First-principles data

Within r²SCAN, monoclinic Al1 Cu3 O8 V3 [C2/m, monoclinic] is found to have a calculated gap between filled and empty bands at the mesh's k-points, which can be wider than the band gap (0 if under 0.1 eV) of 0.00 eV.
H2HgSnO4 [Pmc21] (-1% biaxial strain in the (001) plane) was studied in r²SCAN, where its longest distance from Hg to its first shell of neighbours equals 2.691 Å and its strain normal to the (001) plane equals 0.988 %.
Within PBE, rhombohedral Cs1 F6 Pb2 Tl1 [R3, rhombohedral] (+1% equibiaxial strain in (0001), other strain components zero) is found to have an energy relative to the unstrained cell of 0.346 meV/atom and a mean in-plane stress, positive in tension of 0.641 GPa.
Within PBEsol, c-zirconia (remark: without LO-TO splitting) is found to have a highest zone-center phonon frequency of 566 cm-1. Experiment gives ZrO2 (monoclinic, P21/c) a highest zone-centre phonon of 753 cm⁻¹ (powder, Raman spectroscopy).
Within TPSS, tetragonal Al2 As1 Sb1 [P-4m2, tetragonal] (remark: without LO-TO splitting) is found to have a highest zone-center phonon frequency of 354 cm-1.
Sc2GeHfO6 [R-3] (at 3 GPa) was studied in r2SCAN+rVV10, where its volume equals 12.9 Å³/atom.
Within MACE-MPA-0 (machine-learned potential), tetragonal Ba3 O9 Ta1 Ti2 [P4/mmm, tetragonal] (+2% uniaxial strain parallel to [110]) is found to have an energy relative to the unstrained cell of 3.974 meV/atom and a uniaxial stress, positive in tension of 4.653 GPa.
trigonal Si3 Sn1 [P3m1, trigonal] (pressurized to 3 GPa) was studied in PBEsol (remark: without LO-TO splitting), where its highest zone-center phonon frequency equals 477 cm-1.
Within PET-OMAD-S (machine-learned potential), rhombohedral Al1 B1 Sb2 [R3m, rhombohedral] is found to have an elastic constant C44 of 33.26 GPa, a Poisson's ratio (Hill average) of 0.265, a Vickers hardness (empirical estimate) of 5.486 GPa, a longitudinal speed of sound in a polycrystal of 4.747 km/s, a transverse speed of sound in a polycrystal of 2.683 km/s and an elastic Debye temperature of 311.8 K.
beta-Fe2PO5 (+1% uniaxial strain parallel to [110]) was studied in r²SCAN, where its volume equals 11.2 Å³/atom. In experiments on unstrained Fe2PO5 (I41/amd), the volume is 11.08 Å³/atom (293 K, diffraction).
orthorhombic Hf1 La1 N1 O2 [Pmma, orthorhombic] (in the LaTiNO2 lattice) was studied in mBJ, where its calculated smallest direct gap equals 2.247 eV. When unstrained Hf1 La1 N1 O2 (Pnma) is measured, the band gap is 3.35 eV.
Within PBEsol, tetragonal Cu6 Mg1 Zn1 [P4/mmm, tetragonal] (+1.6% isotropic strain within the (110) plane) is found to have a density of states within about 0.2 eV of the Fermi level of 0.297 states/eV per atom, an energy relative to the unstrained cell of 4.027 meV/atom and a mean in-plane stress, positive in tension of 3.564 GPa.
rhombohedral Co1 Cs2 F6 Li1 [R-3m, rhombohedral] (+2% isotropic strain within the (0001) plane) was studied in HSE06, where its calculated band gap equals 3.94 eV.
cubic Au1 Fe2 Ga1 [Fm-3m, cubic] was studied in SevenNet-l3i5 (machine-learned potential), where its volume equals 14.3 Å³/atom.
FePt [R-3m] was studied in MACE-MPA-0 (machine-learned potential), where its formation energy equals -0.13 eV/atom. Measurements on FePt (P4/mmm) find a formation enthalpy of -45.9 kJ/mol, or -0.238 eV per atom (give or take 0.02).
spinel tricobalt tetrasulfide (+1.5% equibiaxial strain in (001), other strain components zero) was studied in PBE, where its density of states within about 0.4 eV of the Fermi level equals 0.712 states/eV per atom and its mean in-plane stress, positive in tension equals 4.232 GPa.
In2PAs [P-4m2] was studied in MACE-MPA-0+D3(BJ) (machine-learned potential), where its formation energy equals -0.18 eV/atom.
hexagonal P1 Pb1 Sr1 [P-6m2, hexagonal] was studied in r²SCAN, where its density of states within about 0.2 eV of the Fermi level equals 0.270 states/eV per atom and its mean Fermi velocity equals 7.415 10⁵ m/s.
monoclinic Ca2 Fe1 O6 V1 [C2/m, monoclinic] was studied in PBE+U, where its net magnetic moment equals 0.00 μB/atom.
Within r²SCAN, Ga2AlSbAs2 [I-4m2] is found to have a mean electron effective mass of 0.07 m_e.
hexagonal As2 Ga3 P1 [P6_3mc, hexagonal] was studied in GFN1-xTB (tight binding), where its volume equals 23.5 Å³/atom.
Within MACE-MPA-0 (machine-learned potential), trigonal Cd1 Mg1 S1 Se1 [P3m1, trigonal] (in the MgZnSSe lattice) (remark: without LO-TO splitting) is found to have a highest zone-center phonon frequency of 365 cm-1.
Within HSE06, a sheet of InGaSSe is found to have an electron affinity of 3.79 eV.
monoclinic Ga1 In3 O8 Zn2 [Cm, monoclinic] was studied in PBE, where its formation energy equals -1.55 eV/atom.